Calculated properties

PBEsol predicts that W3MoMn8 in P3m1 has a formation energy of -0.14 eV per atom.
WC predicts that orthorhombic Cu$_{3}$Ni$_{5}$ in #65 has a magnetic moment of 0.23 μB per atom.
PBEsol predicts that hexagonal Au$_{2}$Sr in #191 (remark: without LO-TO splitting) has a highest zone-center phonon of 128 cm⁻¹.
MACE-MPA-0 (machine-learned potential) gives Pb2SnNb3O9 in Cmmm a shear modulus (Hill average) of 46.12 GPa, a Young's modulus (Hill average) of 127.6 GPa, a Poisson's ratio (Hill average) of 0.384, a longitudinal speed of sound in a polycrystal of 5.670 km/s, a transverse speed of sound in a polycrystal of 2.465 km/s and an elastic Debye temperature of 344.4 K.
CHGNet 0.3.0 (machine-learned potential) gives tetragonal CsO$_{4}$Rb$_{2}$Rh in #119 a volume of 22.9 Å³ per atom.
r2SCAN gives orthorhombic Cd$_{5}$Hf$_{5}$MnZr in #44 a volume of 20.1 Å³ per atom.
HSE06 predicts that cubic plutonium monoantimonide in #225 has a density of states within about 0.2 eV of the Fermi level of 1.391 states/eV per atom, a spin polarisation near the Fermi level of 88.39 % and a largest spin moment on one atom of 5.007 μB. When PuSb (Fm-3m) is measured, the ordered moment is 0.75 μB (single crystal, for Pu, neutron diffraction).
TPSS predicts that cubic Pd$_{2}$Yb in #227 (remark: doubtful: it includes the strain energy of another functional's geometry) has a formation energy of -0.82 eV per atom.
PBEsol gives orthorhombic Au$_{2}$Cu in #63 (+2% biaxial strain in the (001) plane, other dimensions held) a density of states within about 0.2 eV of the Fermi level of 0.289 states/eV per atom, an energy relative to the unstrained cell of 11.99 meV/atom and a mean in-plane stress, positive in tension of 6.235 GPa.
DD-RSH-CAM predicts that gamma-silicon nitride (-1.5% biaxial strain in the (111) plane) has an onset of strong absorption (10 per μm) of 8.050 eV, a reflectance at 589 nm of 12.52 %, a refractive index at 589 nm of 2.095, an extinction coefficient at 589 nm of 0.000, a refractive index at 193 nm of 2.376 and an extinction coefficient at 193 nm of 0.010. When unstrained Si3N4 (amorphous) is measured, the refractive index is 1.99 (293 K).
r2SCAN gives rhombohedral As$_{4}$In$_{4}$SZn in #160 a formation energy of -0.45 eV per atom.
r2SCAN+D4 gives orthorhombic C$_{4}$H$_{10}$N$_{2}$O$_{2}$ in #62 (+0.8% biaxial strain in the (100) plane) a volume of 9.4 Å³ per atom. Measurements on unstrained C4H10N2O2 (Pnma) find a volume of 10.03 Å³/atom (293 K, diffraction).
r2SCAN predicts that NiIr2Se4 in C2/m has a density of states within about 0.2 eV of the Fermi level of 0.722 states/eV per atom.
PBEsol predicts that hexagonal Nb$_{3}$S$_{8}$V in #187 (remark: doubtful: it includes the strain energy of another functional's geometry) has a formation energy of -1.15 eV per atom.
SevenNet-0 (machine-learned potential) predicts that K2CuAgHf2O6 in Amm2 (remark: without LO-TO splitting) has a highest zone-center phonon of 691 cm⁻¹.
rVV10 gives triclinic C$_{3}$H$_{10}$Cl$_{2}$N$_{2}$O$_{4}$ in #2 a formation energy of -0.19 eV per atom.
HSE06 predicts that Cs2TiBr4I2 in Immm has a calculated band gap of 2.30 eV. Experimentally, Cs2TiBr4I2 (alloy, Fm-3m) has an optical gap of 1.13 eV (indirect optical onset).
r2SCAN gives orthorhombic strontium hafnium selenide in #38 a volume of 28.4 Å³ per atom.
HISS gives Nb6Fe7 in R-3m a magnetic moment of 1.26 μB per atom.
PBEsol gives orthorhombic Co$_{2}$Mn$_{3}$Ni$_{2}$Pt in #42 (+2.4% biaxial strain in the (001) plane) (remark: doubtful) a density of states within about 0.4 eV of the Fermi level of 1.201 states/eV per atom, a largest spin moment on one atom of 2.880 μB, an energy relative to the unstrained cell of 13.11 meV/atom and a mean in-plane stress, positive in tension of 7.161 GPa.
r2SCAN predicts that orthorhombic Br$_{3}$Rb$_{2}$Tl in #71 has a formation energy of -1.74 eV per atom.
r2SCAN predicts that carbon dioxide-I has a calculated band gap of 7.44 eV.
r2SCAN gives hexagonal Au$_{2}$Bi$_{2}$In in #194 a lattice constant a of 4.746 Å, a lattice constant c of 13.49 Å, a density of 11.70 g/cm³, a mean distance to the nearest neighbour of 2.870 Å, a shortest distance from In to its first shell of neighbours of 3.063 Å and a longest distance from In to its first shell of neighbours of 3.063 Å.
HSE06 predicts that triclinic CuPdSn$_{6}$ in #2 has a formation energy of -0.03 eV per atom.